Simulation summary

## RbK2SbBr8 in P-1, triclinic
r2SCAN+rVV10 results
calculated band gap: 0.91 eV

## Ba4Ru3NbO12 in R-3m, rhombohedral
HSE06 results
calculated band gap: 1.28 eV

## Cs3Pb2Br4Cl3 in Imm2, orthorhombic
HSE06 results
calculated band gap: 2.74 eV

## NH4BAsO4F in Cc
HSE06 results
calculated band gap: 6.86 eV

## LaMgIrO6 in P312
r²SCAN results
calculated band gap: 0.00 eV

## Na2UF8 in I4/mmm
HSE06 results
calculated band gap: 4.67 eV

## C17H14CuN3S in P-1, triclinic
HSE06 results
calculated band gap: 2.15 eV

## Fe2NiSi in P4/mmm, tetragonal
HSE06 results
calculated band gap: 0.00 eV

## Sn2Se3 in Pnma
HSE06 results
calculated band gap: 1.00 eV

## C8H12IN3 in P-1, triclinic
HSE06 results
calculated band gap: 4.46 eV

## 3R-MoSe2
HSE06 results
calculated band gap: 1.41 eV
observed: MoSe2 (3-layer polytype, R3m): optical gap 1.51 eV (nanostructure, 2 layers, photoluminescence)

## TlSeO3 in P21/c, monoclinic
HSE06 results
calculated band gap: 2.80 eV